Al1 B5 N6 (P3m1) by GGA-PBEsol => V/N 6.6 Å^3/atom
O1 Si1 Zr1 (P4/nmm) by GGA-PBEsol => mass per unit volume 5.754 g/cm3, average nearest-neighbor distance ⟨dNN⟩ 2.231 Å, a 3.280 Å, unit-cell parameter c 7.261 Å, avg. NN distance at the O site (9 neighbors) 2.561 Å
In1 N1 by DFT-LDA => C44 44.56 GPa, Poisson's ratio (Voigt–Reuss–Hill average) 0.333, empirically estimated Vickers hardness 7.604 GPa, polycrystalline P-wave velocity 5.372 km/s, vt (polycrystal) 2.687 km/s, Debye characteristic temperature from elastic data 361.2 K; vs expt.: Vickers hardness = 11.2 GPa, Debye temperature = 660 K (wurtzite, calorimetric, calorimetry); In1 N1 (P63mc): C44 = 55 GPa (film, grazing-incidence inelastic x-ray scattering)
Ag3 In3 Pb2 (Pmm2), under 4 GPa by MACE-MPA-0 (machine-learned potential) => V/N 23.0 Å^3/atom